DFT results

Formula; Space group; Case; Functional; Remark; Result; lab value
ZrSi3O8; P-4m2, tetragonal; -; DFT-PBEsol; -; V/N 20 Å³ per atom; -
AlInNSb; P3m1, trigonal; -; r2SCAN+D3(BJ); doubtful; mean Fermi speed 5.192 10⁵ m/s; -
Si3GeSn2; Imm2, orthorhombic; -0.8% uniaxial strain parallel to [001]; DFT (r2SCAN); -; average DOS within approximately ±0.2 eV of the Fermi level 0.037 states/eV per atom; -
Ti5C2N3; I4/mmm; -1% biaxial strain in the (110) plane; DFT-PBEsol; -; V/N 9 Å³ per atom; -
SnSi3Ge4; P3m1, trigonal; +3.6% isotropic strain within the (0001) plane; DFT-PBE; -; lattice strain perpendicular to the (0001) planes -0.831 %; -
GaBP2; P3m1, trigonal; +1% isotropic strain within the (0001) plane; rSCAN; -; calculated Eg^dir 1.177 eV; -
NiCoFe; Imm2, orthorhombic; -; DFT-PBEsol; -; enthalpy of formation 0.0 eV per atom; -
Zn3CdS4; P3m1, trigonal; +1% isotropic strain within the (0001) plane; TPSS; -; hole effective mass (harmonic mean over directions) 0.512 m₀; -
LiNaS2; P3m1, trigonal; -; PET-OMat-S (machine-learned potential); -; V/N 20 Å³ per atom; -
CaF2 (calcium difluoride); Fm-3m, cubic; -; PBE+SOC; -; calculated Eg^dir 7.650 eV; smallest direct gap 12.1 eV (far-UV reflectance)
Bi2K; Fd-3m, cubic; -; TPSS; -; enthalpy of formation -0.3 eV per atom; -
InAlSc8N10; P2/m, monoclinic; +4.5% isotropic strain within the (001) plane; DFT (LDA); doubtful; total energy per atom referenced to zero strain 63.33 meV/atom; -
wurtzite aluminum monophosphide; P63mc, hexagonal; -; GW (G0W0@PBE); -; calculated E_gap 2.8 eV; AlP (adamantine, F-43m): band gap 2.41 eV (300 K)
AlB5N6; Amm2, orthorhombic; at 3 GPa; GFN1-xTB (tight binding); -; CBM effective mass 0.75 m₀; -
LuCaB6C6; R3m, rhombohedral; -; DFT-PBEsol; -; enthalpy of formation 0.0 eV per atom; -
Cs3RbF4; Cmmm; -; PBE0@PBE; -; calculated Eg^dir 8.003 eV; -